DFT results

Within PET-OMat-S (machine-learned potential), YFe2P2 (space group I4/mmm) (remark: without LO-TO splitting) is found to have a top optical phonon of 410 cm⁻¹.

monoclinic ordered Mg₀.₅Zn₀.₅O (space group C2/m, monoclinic) (-1% uniaxial strain parallel to [010]) was studied in GGA-PBEsol, where its volume equals 9.5 Å³ per atom.

Within evGW0@PBEsol, monoclinic ZnTlNaS₂ (space group C2/m, monoclinic) is found to have a computed band gap of 2.25 eV.

Within r²SCAN+D3(BJ), Ba3CaS4 (space group P4/mmm) (remark: doubtful: it includes the strain energy of another functional's geometry) is found to have an energy of formation of -2.46 eV per atom.

Within LDA, rock-salt NaF (space group Fm-3m, cubic) (ε_biax = -1.5% in the (111) plane) is found to have a computed band gap of 6.47 eV. In the lab, unstrained NaF (Fm-3m) shows a band gap of 11.5 eV (approximate).

Ge8Si7C (space group R3m) was studied in r²SCAN, where its density equals 4.048 g/cm³, its mean distance to the nearest neighbour equals 2.318 Å, its lattice constant a equals 3.855 Å, its lattice constant c equals 75.52 Å and its mean distance from the Ge site to its first shell of neighbours equals 2.368 Å.

orthorhombic ordered Sn₀.₂₅Ge₀.₁₂₅Si₀.₆₂₅ (space group Cmm2, orthorhombic) was studied in HSE, where its energy of formation equals 0.12 eV per atom.

rhombohedral In₃RuMg₂ (space group R-3m, rhombohedral) was studied in HSE, where its volume equals 21.0 Å³ per atom.

V4InSiC2 (space group P-6m2) was studied in GGA-PBEsol, where its density of states within about 0.2 eV of the Fermi level equals 0.582 states/eV per atom, its shear modulus (Hill average) equals 122.0 GPa, its Young's modulus (Hill average) equals 302.0 GPa, its elastic constant C11 equals 332.8 GPa, its elastic constant C12 equals 97.30 GPa and its elastic constant C13 equals 136.9 GPa.

Within r²SCAN, hexagonal HfTi₆SiC₄ (space group P-6m2, hexagonal) (at the lattice parameters of Ti₆AlSiC₄) is found to have a mean distance to the nearest neighbour of 2.218 Å and a mean distance from the Hf site to its 12 nearest neighbours of 3.045 Å.

tetragonal Al₂Se₅ (space group I4/m, tetragonal) (+2% uniaxial strain parallel to [100]) was studied in AM05, where its computed band gap equals 1.62 eV.

rhombohedral AlLaO₃ (space group R-3c, rhombohedral) was studied in r²SCAN, where its computed band gap equals 4.38 eV. Experimentally, AlLaO3 (R-3c) has a band gap of 5.6 eV (single crystal, optical measurement).